Formula; Space group; Case; measured; Method; Remark; Result
CrSbSe; P213; (001) surface, 12.6 Å film; -; HSE06; -; largest spin moment on one atom 3.424 μB
rhombohedral RbCl (rubidium chloride); R3m, No. 160; -; RbCl (Fm-3m): band gap = 8.3 eV; M05; -; "calculated widest gap near the Fermi level 6.741 eV; calculated gap between filled and empty levels 6.741 eV"
tetragonal Ca2TaPt3Ge4 (calcium tantalum platinum germanide); P-4m2, No. 115; neutral platinum vacancy defect (8-fold site), simulation box of 30 atoms; -; WC; -; density of states within about 0.4 eV of the Fermi level 0.453 states/eV per atom
Gd2Ge2O7; C2/m; (110) surface, 16.6 Å film; -; r2SCAN; doubtful: it includes the strain energy of another functional's geometry; surface energy 0.97 J/m2
rhombohedral NiCuF6 (nickel copper fluoride); R-3, No. 148; (11-20) surface, film thickness 12.2 Å; -; r2SCAN; doubtful: the run may have ended in a false, metastable or unconverged electronic or spin state; electron affinity 9.17 eV
orthorhombic ordered MnAl0.5Ga0.5Ge; Imma, No. 74; -; -; SOGGA; -; net magnetic moment 0.55 μB/atom
LiMnSb; P4/nmm; -; -; PBEsol; -; largest spin moment on one atom 3.778 μB
orthorhombic intermetallic La2Hf; Immm, No. 71; -; -; PBEsol; -; density of states within about 0.4 eV of the Fermi level 1.431 states/eV per atom
CrSnO2; R-3m; neutral Cr vacancy, 28-atom cell; -; MS-PBEl; -; "density of states within about 0.4 eV of the Fermi level 0.282 states/eV per atom; spin polarisation near the Fermi level 63.78 %; net spin moment of the cell 16.1 μB; largest spin moment on one atom 2.710 μB"
triclinic ordered Sn0.3125Ge0.3125Si0.375; P1, No. 1; neutral tin vacancy defect (site 3 of 5), pure-element reservoirs, 32-atom supercell; -; PBEsol+D3(BJ); doubtful: it includes the strain energy of another functional's geometry; formation energy 1.66 eV
CsRb2Cr3Se6; Cm; -; -; PBEsol+U; doubtful: it includes the strain energy of another functional's geometry; energy of mixing from RbCrSe2 and CsCrSe2 in the R3m structure 3.390 meV/atom
CaZr5N6 (calcium zirconium nitride); -; thin (010)-oriented layer, ~15 Å slab cut parallel to the {110} planes of the cubic parent structure; -; MS-B86bl; -; density of states within about 0.2 eV of the Fermi level 0.300 states/eV per atom
Pd3Cd; P63/mmc; -; -; r²SCAN-L; -; volume 16.3 Å³/atom
Nb4AlB; P4/mcc; (101) surface, 5.8 Å film; -; HSE12; doubtful: it includes the strain energy of another functional's geometry; surface energy 2.83 J/m2
delafossite AlAgO2; R-3m, No. 166; arsenic atom occupying an aluminum lattice site, substituted fraction x = 1/16; undoped AlAgO2 (3-layer polytype, R-3m): band gap = 3.2 eV (powder, diffuse reflectance); PBEsol; -; "calculated widest gap near the Fermi level 1.102 eV; calculated gap between filled and empty levels 1.102 eV"
Ag2BiSbSe4; Imma; (110) surface, 8.6 Å film; -; HSE06; -; electron affinity 4.01 eV
orthorhombic intermetallic CaMg5Ga2; Immm, No. 71; (100) surface, film thickness 10.1 Å; -; HSE06; doubtful; density of states within about 0.2 eV of the Fermi level 0.322 states/eV per atom
tetragonal ordered LaBiO2I0.5Br1.5; I4mm, No. 107; -; -; rev-vdW-DF2; -; formation energy -2.25 eV/atom
tetragonal V2S (vanadium sulfide); P4/nmm, No. 129; neutral antisite sulfur on the vanadium sublattice (14-fold site), supercell of 24 atoms, under vanadium-rich conditions; -; MACE-MPA-0 (machine-learned potential); doubtful: it includes the strain energy of another functional's geometry; formation energy 1.90 eV
orthorhombic CoNiSi (cobalt nickel silicide); Pnma, No. 62; (001) surface, film thickness 14.0 Å; -; PBEsol; -; density of states within about 0.2 eV of the Fermi level 0.908 states/eV per atom
triclinic Zn5CdS2Se4; P1, No. 1; silver atom occupying a zinc lattice site (site 5 of 5), substituted fraction x = 1/10; -; MS-PBEl; doubtful: the moment doesn't fit the electron count, so bands are partly filled on this k-mesh; "net spin moment of the cell 0.553 μB; largest spin moment on one atom 0.113 μB"
Nb3C; Pmmn; -; -; PET-MAD-S 1.6 (machine-learned potential); -; volume 15.4 Å³/atom
InAlS2; C2/m; N substituting for S (2-fold site), 1 in 16; -; HSE06; -; density of states within about 0.4 eV of the Fermi level 0.077 states/eV per atom
rhombohedral VCu3SSe3; R3m, No. 160; -; -; SCAN; -; hole mass (harmonic mean over directions) 0.580 m_e
YTaO4; Pmn21; neutral O vacancy (3-fold site), 24-atom cell, from the pure elements; -; r²SCAN+D3(BJ)-ATM; -; formation energy 6.54 eV
HfMo2O8; P-3m1; -; -; MS0; -; hole mass (harmonic mean over directions) 2.643 m_e
tetragonal intermetallic RhAg3Zn4; P4/mmm, No. 123; (110) surface, film thickness 4.3 Å; -; r²SCAN+D3(BJ)-ATM; -; work function 4.40 eV
monoclinic intermetallic NiCu2Al2; Cm, No. 8; (010) surface, film thickness 7.1 Å; -; HSE06; -; calculated band gap 0.00 eV
monoclinic Ga5NPAs3; Cm, No. 8; neutral gallium vacancy defect (site 2 of 5), simulation box of 30 atoms; -; HSE06; -; "calculated widest gap near the Fermi level 0.281 eV; calculated gap between filled and empty levels 0.000 eV"
CrFePd2Pt4; P4/mmm; -; -; MACE-MPA-0 (machine-learned potential); -; volume 15.0 Å³/atom
VMo4Si3 (vanadium molybdenum silicide); -; thin (101)-oriented layer, thickness: approx. 11 Å, indexing: ordered cell; -; r2SCAN; -; work function 4.34 eV
tetragonal Y2Sc2CSn2; I4/mmm, No. 139; (001) surface, film thickness 15.5 Å; -; MACE-MPA-0 (machine-learned potential); -; surface energy 0.69 J/m2